Compound  Space group  System  Theory  Remark  Result  experiment
MgB2O4  P2_1/c  -  HSE  -  calculated smallest direct band-gap energy E_g,dir 8.15 eV  -
YNiBC(001) surface  P4/nmm  slab: large  RPBE  -  DFT (RPBE) adsorption energy for S* -1.25 eV  -
NaBiF6  R-3  -  HSE  -  calculated E_gap 5.3 eV  -
BaTi5O11  P2_1/c  -  evGW0 from r²SCAN  -  minimum direct band gap (evGW0) 4.84 eV  -
BeO  F-43m  -  TDDFT on the F centre (PBE0, in an embedded cluster)  -  band-averaged optical absorption energy of the F centre calculated with TD-DFT 5.81 eV; F-centre excitation energy (lowest band component, TD-DFT) 5.81 eV; F-band splitting from TDDFT 0.00 eV  -
HfTi2C3  P-3m1  -  r²SCAN  -  ΔE_f -1.0 eV atom⁻¹  -
Nd5Bi4Te(310) surface  I4/m  -  r²SCAN+rVV10  -  work function Φ 3.6 eV  -
Cu2MgIn2S5  I-42d  -  r²SCAN+rVV10  -  volume 21 Å^3/atom  -
Fe11Ir5(112) surface  P4/mmm  -  r²SCAN  -  surface energy 2.7 J/m²  -
Rb4BaI6  R-3c  -  r²SCAN+rVV10  -  incompressibility 12 GPa  -
NbCuAl2  P4/mmm  -  r²SCAN  -  volume 15 Å^3/atom  -
NaInCl4  Pbcn  -  G0W0 with spin-orbit coupling  -  calculated E_gap 6.2 eV  -
CuRuO4  Pnc2  double counting: following, kelvin: 600  r²SCAN+DMFT at 600 K, paramagnetic  -  DMFT gap in the paramagnetic phase 0.0 eV  -
Ba8PbNi7F32  P1  -  r²SCAN+U  -  ΔE_f -3.3 eV atom⁻¹  -
Hf5CN4  R-3m  interstitial B  r²SCAN  with one N atom pushed out of its site  binding energy for single-B insertion -2.86 eV; lattice volume expansion due to a single boron interstitial 14.1 Å3  -
wurtzite-derived MnGeN2  -  -  r²SCANh  -  calculated E_gap 2.6 eV  band gap 2.5 eV (powder, diffuse reflectance)
CoSn2  I4/mcm  -  r²SCAN+rVV10  -  highest magnetic moment on any atom 0.55 Bohr magnetons; magnetic polarization J 0.00 T; Fermi-level spin polarization magnitude 0.00 %; magnetic energy difference ΔE = E_other − E_FM (lowest-energy other order) -15 meV per magnetic atom  -
CrW7(P2O7)8  P-1  -  r²SCAN+U  -  volume 13 Å^3/atom  -
Be35WSe36  P3m1  -  r²SCAN  -  volume 17 Å^3/atom  -
L10 FeAu(100) surface  -  -  r²SCAN  -  work function Φ 4.3 eV  -
NaGaO2  R-3m  -  the study of doping limits (r²SCAN, against HSE06's band edges)  -  upper limit of the Fermi level under n-type doping, measured down from the CBM 0.33 eV; p-type dopability limit above the valence band edge 0.84 eV  -
WRu3Si2(110) surface  P4/mmm  -  RPBE  -  energy of adsorption of CO (GGA-RPBE) -1.54 eV  -
Ho3SnSe2  C2/m  no spin  r²SCAN+rVV10  -  volume 25 Å^3/atom  -
CaMg7Cd8Te4Se12  P1  -  HSEsol  -  ΔE_f -1.0 eV atom⁻¹  -
LaOs4Ge6  I-42m  -  r²SCAN  -  shear modulus 91 GPa; Young's modulus 233 GPa  -
Cu2InGaO4  P-3m1  -  the study of doping limits (r²SCAN, against HSE06's band edges)  -  upper limit of the Fermi level under n-type doping, measured down from the CBM 0.77 eV; p-type dopability limit above the valence band edge -0.45 eV; min(n-type doping limit below CBM, p-type doping limit above VBM) -0.45 eV  -
Sc2PCl2  P-3m1  -  r²SCAN  -  incompressibility 27 GPa  -
CdGaSbS(11-20) surface  R3m  -  band alignment in G0W0 (on r²SCAN's bands)  -  G₀W₀ ionisation potential (IP) 5.48 eV; G0W0 electron affinity of the most stable surface 4.46 eV  -
FePt8  I4/mmm  -  r²SCAN  -  volume 15 Å^3/atom  -
Nb4CoSi  P4/mcc  -  GGA-PBEsol  -  calculated density 8.14 g/cm3; energy relative to the most stable decomposition products 28 meV/atom; DOS at E_F 0.95 per eV per atom  -
Sr7Nb6O21  R-3  -  r²SCAN+rVV10  -  magnetization M 0.0 μB per atom  -
Zr6ZnN  P-1  -  r²SCAN  -  ΔE_f -0.5 eV atom⁻¹  -